Ba-Sr-In compound Ba2SrIn (P4mm, #99), Cs replacing Ba (12-fold site), 1 in 16 by BEEF-vdW => density of states within about 0.4 eV of the Fermi level 1.203 states/eV per atom
Pt-Au-Bi compound PtAuBi2 (R-3m, #166), neutral vacancy on the Au sublattice, 28-atom cell by MS1 => density of states within about 0.4 eV of the Fermi level 0.439 states/eV per atom
InGa4NAs4 (Cm, #8), neutral antisite Ga on the As sublattice (site 2 of 4), 30-atom cell by r²SCAN => mean outward shift of the defect site's first shell of neighbours -0.030 Å, largest shift of a host atom 0.281 Å
Mo-Pd-Pt compound Mo4Pd5Pt3 (C2, #5) by vdW-DF-C09 (remark: doubtful: it includes the strain energy of another functional's geometry) => energy of formation -0.25 eV/atom
CuAg3Sn2S4Se2 (P1, #1) by TM (remark: doubtful: it includes the strain energy of another functional's geometry) => energy of mixing from Ag2SnS2Se and Cu2SnS2Se in the Cmc21 structure -0.078 meV/atom
ordered Ge0.125Si0.875 (P1, #1), neutral antisite Ge on the Si sublattice (site 5 of 14), 32-atom cell, Si-rich by GGA-PBEsol (remark: doubtful) => defect formation energy -0.02 eV
Ti4AlN3 (P63/mmc), C substituting for N (site 1 of 2), 4.17% C by LDA => calculated gap between filled and empty levels 0.000 eV
Cu2MoSe4 (copper molybdenum selenide) (I-42m, #121), two-dimensional crystal, 1 layer by rVV10 => energy of formation -0.19 eV/atom
Sr-Ca-Pt-Al compound Sr2CaPt7Al2 (R-3m, #166) by LDA (remark: doubtful: it includes the strain energy of another functional's geometry) => energy of formation -0.97 eV/atom
Ti-Mn-Fe compound Ti3MnFe2 (P4/mmm, #123), Mg replacing Mn, 1 in 4 by r²SCAN (remark: doubtful) => density of states within about 0.4 eV of the Fermi level 0.830 states/eV per atom, spin polarisation near the Fermi level -27.05 %, net spin moment of the cell 7.487 μB, largest spin moment on one atom 3.200 μB
rutile titanium dioxide (P4_2/mnm, #136) by HSE06 => shear modulus (Hill average) 126.6 GPa, Young's modulus (Hill average) 323.3 GPa, elastic constant C11 302.4 GPa, elastic constant C12 195.2 GPa, elastic constant C13 172.1 GPa, elastic constant C33 541.3 GPa; vs experiment: shear modulus 112.4 GPa (rutile, ultrasonic), Young's modulus 290 GPa (rutile), C11 270 GPa (rutile, single crystal), C12 177 GPa, C13 147 GPa (single crystal, 300 K), C33 484 GPa (single crystal, 300 K)
Fe-Co-Al compound FeCoAl12 (Amm2, #38), neutral vacancy on the Al sublattice (next to 9 Al and 2 Co), 28-atom cell, from the pure elements by GGA-PBEsol => defect formation energy 0.74 eV
Ti2ZrMoSeS7 (Cm, #8) by PET-OMat-S (machine-learned potential) (remark: doubtful: it includes the strain energy of another functional's geometry) => energy of formation -1.12 eV/atom
In5GaP3As3 (Pmm2, #25), neutral Ga self-interstitial, 24-atom cell, from the pure elements by LDA (remark: doubtful: it includes the strain energy of another functional's geometry) => defect formation energy 1.78 eV
TaNbWMo (P4mm) by r²SCAN => energy of formation -0.12 eV/atom
Cs2TlTiCl6 (cesium thallium titanium chloride) (R-3, #148) by vdW-DF-cx => largest spin moment on one atom 0.909 μB
Sc3PTe (P21/m), (010) surface, 3.9 Å film by r²SCAN+SOC => calculated band gap 0.00 eV
TiPt4Se8Te2 (P3m1, #156), neutral antisite Se on the Pt sublattice (site 3 of 4), 45-atom cell, from the pure elements by r²SCAN+D3(BJ) => defect formation energy 2.03 eV
SrAlSiH (P3m1, #156), (11-20) surface, 4.2 Å film by HSEsol => ionization energy 4.00 eV
Cd3SnSe4 (cadmium tin selenide) (I-42m, #121), (100) surface, 9.4 Å film by N12 => ionization energy 4.93 eV
Au-Cu-In compound Au8CuIn2 (Immm, #71), neutral antisite In on the Au sublattice (12-fold site), 33-atom cell by r²SCAN => mean outward shift of the defect site's first shell of neighbours 0.043 Å, largest shift of a host atom 0.245 Å
BaMg2Ge2 (barium magnesium germanide) (I4/mmm, #139) by GGA-PBEsol => density of states within about 0.2 eV of the Fermi level 0.376 states/eV per atom
Ru-Ga-Al compound Ru3Ga2Al (Cmmm, #65), (010) surface, 19.0 Å film by HSE06 => density of states within about 0.2 eV of the Fermi level 0.699 states/eV per atom
TiCoNi2Si2 (titanium cobalt nickel silicide) (P2_1/m, #11) by HSE06 => calculated band gap 0.00 eV